Computed values

When Cd4Zn2SeS3Te2 (C2) (-4.5% biaxial strain in the (001) plane, other dimensions held) is calculated with PBEsol, the lowest optical phonon at the zone centre (negative if imaginary) is 12.30 cm⁻¹.

When tetragonal MgLaNS (P4/mmm) is calculated with PBEsol, the lowest optical phonon at the zone centre (negative if imaginary) is -334.8 cm⁻¹.

We ran PBEsol on rhombohedral Pb₂Cd₂S₃Se (R3̄m) (remark: doubtful) and found that its static dielectric constant is 62.1.

We ran WC on orthorhombic ordered Rb₀.₇₅K₀.₂₅I (Cmmm) (-2% biaxial strain in the (001) plane) and found that its volume is 46.3 Å³/atom.

We ran r²SCAN on hexagonal VMo₃N₄ (P6̄m2) (+1.2% shear strain between [0001] and [1-100]) and found that its density of states within about 0.2 eV of the Fermi level is 0.348 states/eV per atom, its energy relative to the unstrained cell is 1.049 meV/atom and its shear stress is 2.938 GPa.

When tetragonal Nb₂NiRh₃Al₆ (I4mm) is calculated with PBEsol, the longitudinal speed of sound in a polycrystal is 6.480 km/s, the transverse speed of sound in a polycrystal is 3.509 km/s and the elastic Debye temperature is 483.6 K.

When orthorhombic AuCu (Pmma) is calculated with r2SCAN+D3(BJ)-ATM, the formation energy is -0.04 eV/atom. In the lab, AuCu (P4/mmm) shows a formation enthalpy of -18 kJ/mol (at 320 K, by liquid tin solution calorimetry).

When rhombohedral La₂SnN (R3̄m) is calculated with SevenNet-l3i5 (machine-learned potential), the elastic constant C44 is 40.00 GPa, the Poisson's ratio (Hill average) is 0.338, the longitudinal speed of sound in a polycrystal is 4.109 km/s, the transverse speed of sound in a polycrystal is 2.035 km/s and the elastic Debye temperature is 233.7 K.

When tetragonal Cu₂InAlSe₄ (I4̄) is calculated with M06-2X, the computed band gap is 4.28 eV.

When monoclinic HfSiP₂ (Pm) is calculated with r²SCAN, the volume is 16.5 Å³/atom.

When tetragonal WNi₃MgZn (I4/mmm) is calculated with MACE-MPA-0 (machine-learned potential), the transverse speed of sound in a polycrystal is 2.553 km/s and the elastic Debye temperature is 360.0 K.

When hexagonal Ti₂Se (P6₃/mmc) (-3.6% biaxial strain in the (0001) plane) is calculated with LDA, the volume is 15.8 Å³/atom. When unstrained Ti2Se (Pnnm) is measured, the volume is 16.46 Å³/atom (diffraction).